## PbSe, (001) film, about 9 Å thick, with Mg for the outermost Pb
GGA-PBE results
theoretical E_gap: 0.27 eV

## Cd₃Se₄Zn (space group P4̄3m, #215)
LDA results
theoretical E_gap: 0.57 eV

## Zr2TiC3 (space group Immm), (001) surface, 9.7 Å film
GGA-PBEsol results
theoretical E_gap: 0.00 eV

## CN₂Ti₃ (space group P3̄m1, #164), (101̄0) face, 5.2 Å thick film
GGA-PBE results
theoretical E_gap: 0.00 eV

## lithium zinc germanate (space group C2/m, #12), (010) face, 4.4 Å thick film
GGA-PBEsol results
theoretical E_gap: 1.67 eV

## Sn2SiGeO8 (space group Immm)
PW91 results
theoretical E_gap: 1.11 eV

## AgCoGaO₃ (space group Pmn2₁, #31), (100) face, 4.0 Å thick film
r²SCAN+rVV10 results
theoretical E_gap: 0.00 eV

## Cd₂Cl₆Zn (space group C2/m, #12), 2D sheet, 1 monolayer
HSE06@PBE results
theoretical E_gap: 5.39 eV

## tantala (space group Pmmn, #59)
HSE06@PBE results
theoretical E_gap: 4.11 eV
experiment: Ta2O5 (Amm2): band gap 4.0 eV (powder, diffuse reflectance)

## In₆LaLi (space group P4/mmm, #123)
revPBE+D3(BJ) results
theoretical E_gap: 0.00 eV

## Al3In3SbAs4P (space group Cm)
HSE06 results
theoretical E_gap: 1.47 eV

## As₂BrClSSe (space group Pm, #6)
HSE06@PBE results
theoretical E_gap: 1.91 eV